Calculated properties

Task: estimate the r2SCAN result for Ti6Nb2VZn3 (Cmmm) (+2.4% biaxial strain in the (001) plane).
Answer: electronic density of states near the Fermi level (within about 0.4 eV) 1.276 states/eV per atom, strain energy 7.955 meV/atom and mean biaxial stress (tension positive) 3.135 GPa

Task: estimate the PBEsol result for SnCd3Se4 (No. 121).
Answer: electron effective mass 0.30 m_e

Q: What does B3PW91 give for CuSbTe (No. 15) (remark: doubtful)?
A: The computed smallest direct gap is 0.723 eV.

In experiments on VBiO4 (I41/amd), the volume is 14.63 Å³/atom (diffraction).
Task: estimate the revTPSS result for tetragonal zircon VBiO4 (No. 141).
Answer: average volume per atom 14.5 Å³ per atom

Task: estimate the PET-OMAD-S (machine-learned potential) result for ordered In0.8Al0.2N (No. 160).
Answer: arithmetic mean of the Voigt and Reuss shear moduli 55.06 GPa, Hill-averaged Young's modulus 146.1 GPa, C11 223.8 GPa, C12 99.41 GPa, C13 87.36 GPa and C33 270.5 GPa

Task: estimate the PET-OMat-S (machine-learned potential) result for AlNb2SiGe (No. 44) (remark: without LO-TO splitting).
Answer: highest phonon wavenumber at q = 0 (without LO–TO splitting) 408 1/cm

Q: What does PBEsol give for Pb3SnGe4Si4 (No. 1)?
A: The average volume per atom is 26.4 Å³ per atom.

Task: estimate the HSE06 result for Cu6Ge2S (P-62m) (remark: doubtful: it includes the strain energy of another functional's geometry).
Answer: E_form 0.06 eV/atom

Task: estimate the GLLB-SC result for BaSb2Al2O7 (No. 155) (ε_[11-20] = +1.2%, uniaxial).
Answer: computed smallest direct gap 5.747 eV

Q: What does HSE06 give for ZnCa4O5 (No. 79) ([001], [110] shear strain component = +3.6%) (remark: without LO-TO splitting)?
A: The highest phonon wavenumber at q = 0 (without LO–TO splitting) is 455 1/cm.

Task: estimate the rVV10 result for WOCl3 (No. 63).
Answer: electronic density of states near the Fermi level (within about 0.4 eV) 0.589 states/eV per atom and highest Γ-point phonon frequency of the simulation cell 712.2 1/cm

Task: estimate the LDA result for Mg4LaGe3 (No. 123).
Answer: electronic density of states near the Fermi level (within about 0.2 eV) 0.332 states/eV per atom